Rb4LiSn8TeBr3Cl16 (space group P1) was studied in HSEsol, where its static dielectric constant equals 21.
zinc-blende cadmium telluride (space group F-43m, #216) was studied in r²SCAN+rVV10, where its volume equals 35 Å³ per atom. As measured, it has a volume of 34.01 Å³/atom (diffraction).
ScInTe3 (space group Cmc2_1, #36) was studied in AMSET (on HSE06's bands), where its mobility of electrons in the photodiode equals 57.4 cm²/(V s) and its mobility of holes in the photodiode equals 118.0 cm²/(V s).
Within DFT-r2SCAN, B2O3 (space group Cmcm) is found to have a shear modulus of 42 GPa and a Young's modulus of 99 GPa. In experiments on B2O3 (amorphous), the shear modulus is 6.4 GPa (solid-like (unrelaxed) modulus of the glass). In experiments on B2O3 (amorphous, glass), the Young's modulus is 17.4 GPa (ultrasonic).
CuAuGaAlTe4 (space group I-4, #82) (temperature: 600, bands: hse06, carriers: holes, doping: 19) was studied in AMSET without the carriers' screening of phonons (r²SCAN's bands fitted to HSE06's, with spin-orbit coupling), where its mobility of holes at 600 K by AMSET equals 74 cm²/(V s), its mobility of holes at 600 K by AMSET along the second-best axis equals 71 cm²/(V s), its share of polar phonons in the pure crystal's scattering of holes at 600 K equals 92 %, its rate at which polar phonons scatter holes in the pure crystal at 600 K equals 45.1 per ps, its mobility with 10¹⁹ holes per cm³ at 600 K by AMSET equals 57 cm²/(V s) and its conductivity with 10¹⁹ holes per cm³ at 600 K by AMSET equals 91 S/cm.
Within DFT-r2SCAN, Na16In4GeTe12 (space group I23, #197) is found to have a formation energy of -0.9 eV per atom.
sulvanite-type copper tantalum telluride (temperature: 300) was studied in Boltzmann equation in r²SCAN+rVV10, where its mean lattice thermal conductivity at 300 K by the Boltzmann equation in r2SCAN equals 5.04 W/(m K), its lattice thermal conductivity in its worst direction at 300 K by the Boltzmann equation in r2SCAN equals 5.04 W/(m K), its ratio of the best direction's lattice thermal conductivity to the worst's at 300 K by the Boltzmann equation in r2SCAN equals 1.00, its mean width of the phonons, as a share of their frequency, at 300 K by the Boltzmann equation in r2SCAN equals 1.05 % and its share of the lattice thermal conductivity that is tunnelling between modes at 300 K by the Boltzmann equation in r2SCAN equals 1.01 %.
Cs2VSe3 (space group C2/m, #12) was studied in DFT-r2SCAN, where its shear modulus equals 7 GPa and its Young's modulus equals 18 GPa.
Within DFT-r2SCAN, 9R diamond (carbon) is found to have a theoretical least direct gap of 5.47 eV. In experiments on C (diamond, Fd-3m), the smallest direct gap is 7.5 eV (approximate).
Within DFT-r2SCAN, MgZr4N6 (space group C2/m, #12) is found to have a formation energy of -1.7 eV per atom.
Within DFT-HSE06, Föppl-structure lithium peroxide is found to have a theoretical band gap of 4.3 eV. When it is measured, the optical gap is 3.0 eV (powder, 295 K, UV/Vis diffuse reflectance).
Within DFT-r2SCAN, Zr2RhIrGeTe(201) surface (space group Pmm2, #25) (remark: may be polar) is found to have a surface energy of 1.7 J/m².
Within Boltzmann equation in r²SCAN+rVV10, WMoTe2S2 (space group Pmc21) (temperature: 300) is found to have a mean lattice thermal conductivity at 300 K by the Boltzmann equation in r2SCAN of 24.88 W/(m K), a lattice thermal conductivity in r2SCAN with dispersion forces at 300 K in the worst direction of 3.75 W/(m K), a ratio of the best direction's lattice thermal conductivity to the worst's at 300 K by the Boltzmann equation in r2SCAN of 10.75, a mean width of the phonons, as a share of their frequency, in r2SCAN with dispersion forces at 300 K of 0.3 % and a share of the lattice thermal conductivity that is tunnelling between modes at 300 K by the Boltzmann equation in r2SCAN of 0.00 %.
Within r²SCAN, from the Fermi surface, Mg2SnN (space group Pbcm) is found to have a mean plasma frequency of 5.28 eV.
LiCu2VSe4 (space group P-42m) (temperature: 300) was studied in Boltzmann equation in PET-MAD, on a structure that the potential relaxed and DFT didn't, where its mean lattice thermal conductivity at 300 K by the Boltzmann equation in a learned potential equals 5.43 W/(m K), its lattice thermal conductivity in its best direction at 300 K by the Boltzmann equation in a learned potential equals 7.07 W/(m K), its lattice thermal conductivity in its worst direction at 300 K by the Boltzmann equation in a learned potential equals 2.16 W/(m K), its ratio of the best direction's lattice thermal conductivity to the worst's at 300 K by the Boltzmann equation in a learned potential equals 3.27, its mean lattice thermal conductivity with one isotope of each element at 300 K by the Boltzmann equation in a learned potential equals 5.53 W/(m K) and its mean width of the phonons, as a share of their frequency, at 300 K by the Boltzmann equation in a learned potential equals 2.00 %.
alpha-tin selenide (carriers: electrons) was studied in full matrix elements in PBEsol, on HSE06's bands, where its electron mobility from full matrix elements equals 260 cm²/(V s).
Cd4InO5 (space group I4/m, #87) was studied in DFT-PBEsol, where its magnetic moment equals 0.0 μB per atom.
Within r²SCAN+rVV10, SnTaTe2 (space group P-6m2, #187) is found to have a theoretical band gap of 0.0 eV.
Cs6CdTl6Ge6 (space group R-3, #148) was studied in DFT-PBEsol, where its shear modulus equals 3 GPa and its Young's modulus equals 9 GPa.
Sc3Ti4Ge2N10 (space group R-3m, #166) was studied in DFT-r2SCAN, where its resistivity at 300 K of a square wire 8 nm wide in r2SCAN, with any correction for spin-orbit coupling equals 36.7 μΩ cm, its Drude lifetime of the electrons at 300 K in r2SCAN, with any correction for spin-orbit coupling equals 9.3 fs, its phonon-limited resistivity at 77 K by Ziman's formula in r2SCAN, with any correction for spin-orbit coupling equals 2.32 μΩ cm, its plasma energy in r2SCAN, with any correction for spin-orbit coupling equals 3.58 eV, its rise of the phonon-limited resistivity with temperature at 300 K equals 0.481 % per K and its ratio of the highest to the lowest resistivity by direction in r2SCAN, with any correction for spin-orbit coupling equals 437.82.
Sc3Pt2AuSnSb2(10-13) surface (space group P3m1, #156) was studied in DFT-r2SCAN (remark: may be polar), where its surface energy equals 1.4 J/m².
RbCrTiV2O8 (space group Cm) was studied in r²SCAN+U, where its theoretical band gap equals 1.1 eV.
Within DFT-r2SCAN, ZrV2O7 (space group Pa-3) is found to have a volume of 18 Å³ per atom.
Within DFT-r2SCAN, AlSb(BO3)2 (space group R-3) is found to have a quadrupole coupling of ¹²¹Sb of 2.05 mm/s.